r2SCAN+U predicts that CuVF7 (C2/m, #12) has a calculated bandgap of 1.73 eV.
r2SCAN+rVV10 predicts that NaB3O5 (C2221, #20) has a calculated bandgap of 5.96 eV.
HSE06 hybrid DFT gives ZnGe5As2 (P2, #3) a calculated bandgap of 0.54 eV.
r2SCAN meta-GGA predicts that K2FeZrSe4 (P2/m, #10) has a calculated bandgap of 0.22 eV.
DFT (PBE) predicts that La2AgIn (Fm-3m, #225) has a calculated bandgap of 0.00 eV.
r2SCAN meta-GGA gives RaLaCuSe3 (Cmcm, #63) a calculated bandgap of 1.53 eV.
DD-RSH-CAM with spin-orbit coupling gives Mg3PoS2 (Cmc21) a calculated bandgap of 3.10 eV.
HSE06 hybrid DFT gives LiBeSbO3 (P-1) a calculated bandgap of 3.89 eV.
DFT (PBE) predicts that CaLu2O4 (Cmcm, #63) has a calculated bandgap of 3.09 eV.
r2SCAN meta-GGA predicts that KTa(PO4)2 (R-3) has a calculated bandgap of 4.26 eV.
HSE06 hybrid DFT gives KMn2AsS (I4mm, #107) a calculated bandgap of 1.61 eV.
HSE06 hybrid DFT gives AgBa2IO6 (I4/m, #87) a calculated bandgap of 1.88 eV.
DFT (PBE) gives K3As7 (P-3, #147) a calculated bandgap of 1.64 eV.
DFT (PBE) gives NaAuI4 (F222) a calculated bandgap of 1.00 eV.
HSE06 hybrid DFT predicts that Cs2LiYSb2 (P-4m2, #115) has a calculated bandgap of 2.02 eV.
HSE06 hybrid DFT predicts that K2CeAg2S4 (C2/m, #12) has a calculated bandgap of 1.39 eV.
HSE06 hybrid DFT gives Na4CuF5 (R-3m, #166) a calculated bandgap of 3.94 eV.
HSE06 hybrid DFT predicts that Li4InF7 (F-43m, #216) has a calculated bandgap of 8.11 eV.
HSE06 hybrid DFT gives Lu2ThO4F2 (P-3m1, #164) a calculated bandgap of 6.58 eV.
r2SCAN meta-GGA gives Pr2Y4O9 (Cm, #8) (remark: 4f levels left out) a calculated bandgap of 4.13 eV.
r2SCAN+D4 predicts that LuO(OH) (Pnma) has a calculated bandgap of 4.77 eV.
HSE06 hybrid DFT predicts that RbLaTa2O7 (P312, #149) (no spin) has a calculated bandgap of 6.07 eV. Measurements on RbLaTa2O7 (P4/mmm) find a band gap of 3.88 eV (powder, diffuse reflectance).
DFT (PBE) gives Heusler ScPd2Ga a calculated bandgap of 0.00 eV.
HSE06 hybrid DFT predicts that Ba2PuTaO6 (Fm-3m, #225) has a calculated bandgap of 1.97 eV.